Simulation summary

In experiments on unstrained MnPd (P4/mmm), a = 2.877, c = 3.585 Å (diffraction). With PBEsol, we obtain for MnPd intermetallic (P4/mmm, #123) (biaxially strained by +2% in the (001) plane) (remark: not the ground state) a lattice parameter a of 2.968 Å, a theoretical density of 9.268 g/cm^3, an avg. NN distance rNN of 2.664 Å, a d_min(Pd–first shell) of 2.664 Å, a first-shell Pd bond distance (max.) of 2.968 Å and a strain perpendicular to the (001) plane of -3.472 %.
Experiment gives FePt (P4/mmm) a formation enthalpy of -46 kJ/mol (high-temperature direct synthesis calorimetry). With r2SCAN, we obtain for iron platinum (Pm-3m, #221) (remark: not the ground state) a heat of formation of -0.18 eV per atom.
In experiments on Mn2O3 (Pbca), the ordered moment is 3.3 μB (for Mn, 2 K, neutron powder diffraction). With HSEsol, we obtain for dimanganese trioxide (R-3, #148) a largest local spin magnetic moment μ_spin of 3.517 Bohr magnetons.
With PET-MAD-S 1.6 (machine-learned potential), we obtain for MgZrHg intermetallic (P4/nmm, #129) (remark: doubtful: it relaxed to a cell whose proportions differ from the given one's by over 8%) an elastic modulus C44 of 56.56 GPa, a νH of 0.347, a polycrystalline longitudinal sound velocity of 3.487 km s⁻¹, an isotropic aggregate VS of 1.688 km s⁻¹ and a θD from elastic constants of 203.3 K.
With MS-PBEl, we obtain for Ag (Fm-3m) (-0.75% biaxial strain in the (111) plane) (remark: doubtful: the k-mesh, or the interpolation on it, may be too coarse) a ΔE vs. the undeformed cell of 1.042 meV atom⁻¹ and an average in-plane stress (σxx + σyy)/2 (tensile > 0) of -1.450 GPa.
Calculations on Al4ZrGeS10 (Amm2, #38) with DSH yield a calculated energy band gap of 1.53 eV.
When NiO (Fm-3m) is measured, the volume is 9.08 Å³/atom (diffraction). With rev-vdW-DF2, we obtain for nickel monoxide (I4/m, #87) an atomic volume of 10.6 Å³/atom.
Calculations on Ga2Al4AsBi5 (P3m1, #156) (biaxially strained by +1% in the (11-20) plane) with PBEsol yield a strain perpendicular to the (11-20) plane of -0.742 %.